{"compound": "Y3PtNi2", "space_group": "P4/mmm", "method": "MACE-MPA-0 (machine-learned potential)", "frequency of the lowest Γ-point optical mode (negative values denote imaginary frequencies) [cm^-1]": 47.74}
{"compound": "BaCu4As2", "space_group": "Cmmm", "system": "+1.2% biaxial strain in the (100) plane", "method": "DFT (LDA)", "theoretical bandgap [eV]": 0.00}
{"compound": "MgPtSi", "space_group": "P4/nmm", "method": "DFT (LDA)", "volume per atom [Å^3/atom]": 16.6}
{"compound": "silver sesquioxide (Ag2O3)", "space_group": "No. 43", "measured": "volume = 12.36 Å³/atom (diffraction)", "method": "DFT-HSE06", "volume per atom [Å^3/atom]": 12.7}
{"compound": "RbK3Cl4", "space_group": "No. 65", "method": "DFT-r2SCAN", "static dielectric constant κ": 4.9}
{"compound": "Zn5Cd2Te7", "space_group": "No. 160", "method": "MACE-MPA-0 (machine-learned potential)", "modulus of rigidity (Hill average) [GPa]": 16.81, "polycrystalline Young's modulus (Hill) [GPa]": 44.44, "elastic modulus C11 [GPa]": 68.25, "elastic modulus C12 [GPa]": 29.79, "elastic modulus C13 [GPa]": 25.23, "elastic modulus C33 [GPa]": 77.74}
{"compound": "In2CuAgNi2", "space_group": "No. 156", "system": "-3% biaxial strain parallel to (11-20)", "method": "DFT-r2SCAN", "remark": "without LO-TO splitting", "maximum zone-center phonon frequency (no LO-TO splitting) [cm^-1]": 236}
{"compound": "AgAuPdY", "space_group": "No. 22", "method": "DFT (LDA)", "electronic DOS in a window of about ±0.4 eV centered on the Fermi energy [states/eV per atom]": 0.409}
{"compound": "BaCaN4", "space_group": "C2", "system": "-3% biaxial strain in the (001) plane", "method": "DFT-r2SCAN", "frequency of the lowest Γ-point optical mode (negative values denote imaginary frequencies) [cm^-1]": 122.7}
{"compound": "Bi2Cu2O2SSe", "space_group": "No. 99", "method": "HSE06+D3(BJ)", "heat of formation [eV/atom]": -0.78}
{"compound": "Ge6SiC", "space_group": "No. 6", "method": "PET-OMAD-S (machine-learned potential)", "heat of formation [eV/atom]": 0.27}
{"compound": "Sr2Ni3", "space_group": "Immm", "method": "DFT-r2SCAN", "frequency of the lowest Γ-point optical mode (negative values denote imaginary frequencies) [cm^-1]": 92.49}